Computed values

When monoclinic Ru₂O₅ (space group No. 15) is calculated with r2SCAN+rVV10, the maximum local moment m_max is 0.95 μB, the spontaneous magnetization is 0.00 T, the abs(P(EF)) is 0.00 % and the min(E_non-FM) − EFM is -100.7 meV per magnetic atom.

We ran r2SCAN on K3Fe2Co4As6 (space group C2/m) and found that its theoretical density is 4.97 g/cc, its energy relative to competing phases is 16 meV atom⁻¹, its cohesive energy Ec is 3.57 eV per atom and its DOS(EF) is 0.32 per eV per atom.

When tetragonal Mn₂FePt (space group No. 123) is calculated with r2SCAN, the cell volume per atom is 14 Å³/atom.

When rhombohedral AuSbTe₃ (space group No. 166) is calculated with r2SCAN+rVV10, the formation energy from the elements is -0.1 eV per atom.

We ran PBEsol+DMFT at 600 K with a fixed double counting on monoclinic Li₆Nb₄Mn₅H₃₀ (space group No. 12) and found that its magnetic-ion contribution to the states at the poorer edge of the DMFT gap (0 if there is no gap or a wide band sets it) is 0.00 %.

We ran PBEsol on the Heusler Co₂TiSn(221) surface and found that its surface energy γ is 2.1 J m-2.

We ran r2SCAN+U on monoclinic NiTeO₄ (space group No. 14) and found that its magnetic moment per atom is 0.0 μB/atom.

When orthorhombic magnesium tin nitride is calculated with r2SCAN, the calculated VBM–CBM gap is 1.6 eV. When MgSnN2 (alloy, Fm-3m) is measured, the band gap is 2.3 eV.

When monoclinic Mn₂Sc₂S₅ (space group No. 8) is calculated with r2SCAN+rVV10, the formation energy from the elements is -1.7 eV per atom.

We ran r2SCAN on Cu2HfO4 (space group P-1) and found that its maximum local moment m_max is 0.61 μB, its spontaneous magnetization is 0.00 T and its min(E_non-FM) − EFM is -40 meV per magnetic atom.

We ran r2SCAN+rVV10 on the trigonal SnReCl₆(112̄6) surface (space group No. 163) and found that its surface energy γ is 0.1 J m-2.

When cubic BaHg₃Sc₂Os₂O₁₂ (space group No. 201) is calculated with r2SCAN+rVV10, the maximum local moment m_max is 1.25 μB, the spontaneous magnetization is 0.00 T and the min(E_non-FM) − EFM is -118 meV per magnetic atom.

We ran r2SCAN on the orthorhombic HfZn₃(132) surface (space group No. 63) and found that its surface energy γ is 1.7 J m-2.

We ran r2SCAN on tetragonal Mn₂CN (space group No. 115) and found that its maximum local moment m_max is 2.63 μB, its spontaneous magnetization is 0.00 T, its abs(P(EF)) is 0.00 % and its min(E_non-FM) − EFM is -38 meV per magnetic atom.

When the (10-11) surface of Cr5Si3 (space group P63/mcm) is calculated with PBEsol, the surface energy γ is 2.7 J m-2.

When monoclinic TlPb₃O₃F (space group No. 6) is calculated with r2SCAN+rVV10, the formation energy from the elements is -1.3 eV per atom.

We ran r2SCAN on LaMgNiN2 (space group Pmmn) and found that its formation energy from the elements is -0.9 eV per atom.

We ran r2SCAN+rVV10 on tetragonal VAu₅BeSb₃ (space group No. 123) (remark: the magnetic order is undecided) and found that its magnetic moment per atom is 0.0 μB/atom.

We ran r2SCAN on tetragonal Mn₄AlSnGe (space group No. 129) and found that its theoretical density is 6.64 g/cc, its energy relative to competing phases is 65 meV atom⁻¹, its cohesive energy Ec is 3.50 eV per atom and its DOS(EF) is 0.46 per eV per atom.

We ran r2SCAN on Cs5Ag5ZnAs4 (space group P2/m) and found that its magnetic moment per atom is 0.0 μB/atom.

When monoclinic HfSn₃O₅ (space group No. 14) is calculated with r2SCAN+rVV10, the calculated minimum direct energy gap is 0.46 eV.

We ran r2SCAN on L10 CoNi (space group P4/mmm) and found that its shear elastic modulus is 91 GPa and its Young's modulus is 240 GPa. When CoNi (fcc, Fm-3m) is measured, the shear modulus is 69.6 GPa and the Young's modulus is 183.4 GPa (tensile test).

We ran r2SCAN+rVV10 on orthorhombic La₂CoTiS₅ (space group No. 62) and found that its calculated VBM–CBM gap is 0.5 eV.

When zinc silicate phase II is calculated with PBEsol, the shear elastic modulus is 45 GPa and the Young's modulus is 122 GPa.